Computed values

SnO2 [P321] / r2SCAN meta-GGA / net moment 0.00 μB per atom
GeSi3C4 [P3m1] / r²SCAN+rVV10 / net moment 0.00 μB per atom
MnSn3 [P-1] / r2SCAN meta-GGA (remark: the magnetic order is undecided) / net moment 0.00 μB per atom
Ta3SiC2 [P63/mmc] / r2SCAN meta-GGA / net moment 0.00 μB per atom
β-MgMoO4 / r²SCAN+rVV10 / net moment 0.00 μB per atom
PbCdV2O8 [C2/m] / r²SCAN+U / net moment 0.00 μB per atom
Sr3Zn2Ga2As2O5 [I4/mmm] / r2SCAN meta-GGA / net moment 0.00 μB per atom
perovskite CuSeO3 [Pnma] / r²SCAN+U / net moment 0.20 μB per atom [measured: saturation moment per atom = 0.14 μB (powder, magnetometry)]
RhIrP [P4/nmm] / r2SCAN meta-GGA / net moment 0.00 μB per atom
TlBa2TaO6 [R-3] / r2SCAN meta-GGA / net moment 0.00 μB per atom
Sc4CoRu3 [I4/mmm] / r2SCAN meta-GGA / net moment 0.00 μB per atom
Cs2Mg3Te4 [Ibam] / r²SCAN+rVV10 / net moment 0.00 μB per atom
In15RhO24 [C2] / HSE06 hybrid DFT / net moment 0.00 μB per atom
MgZn2Te2Se [P3m1] / r2SCAN meta-GGA / net moment 0.00 μB per atom
Pd6SnSi2 [P-6] / r2SCAN meta-GGA / net moment 0.00 μB per atom
ZnAl2SnN4 [Pc] / r2SCAN meta-GGA / net moment 0.00 μB per atom
Be6BN4 [R3m] / r2SCAN meta-GGA / net moment 0.00 μB per atom
Sr2Ca3PbS6 [C2/m] / r²SCAN+rVV10 / net moment 0.00 μB per atom
ZrCuH [P4/nmm] / r2SCAN meta-GGA / net moment 0.00 μB per atom
LiGaNb2Se4Cl3 [R3] / optB86b-vdW / net moment 0.00 μB per atom
NiIrAlGe2 [P4mm] / r2SCAN meta-GGA (remark: the magnetic order is undecided) / net moment 0.00 μB per atom
Pd3Al4 [R-3m] / r2SCAN meta-GGA / net moment 0.00 μB per atom
Ta3V10S25 [P-3m1] / r2SCAN meta-GGA / net moment 0.32 μB per atom
Li4Mg2GeSi3Te4Se8 [P1] / r²SCANh / net moment 0.00 μB per atom
TiSeS [P-3m1] / r²SCAN+rVV10 / net moment 0.00 μB per atom
GeSi3 [I-42d] / r²SCAN+rVV10 / net moment 0.00 μB per atom
TlNb2O5 [Pnma] / r2SCAN meta-GGA / net moment 0.00 μB per atom
Mo3Sb [Pm-3n] / DFT (PBEsol) / net moment 0.00 μB per atom
RbTiVS4 [Cm] / r2SCAN meta-GGA / net moment 0.00 μB per atom
Ba4Ni4MoO3(PO4)(P2O7)3 [P1] / r²SCAN+U (remark: the magnetic order is undecided) / net moment 0.02 μB per atom
Ag16Cu7Rh(PO4)8 [P1] / r2SCAN meta-GGA (remark: the magnetic order is undecided) / net moment 0.03 μB per atom
Li2HfTiAl4 [P4/mmm] / r2SCAN meta-GGA / net moment 0.00 μB per atom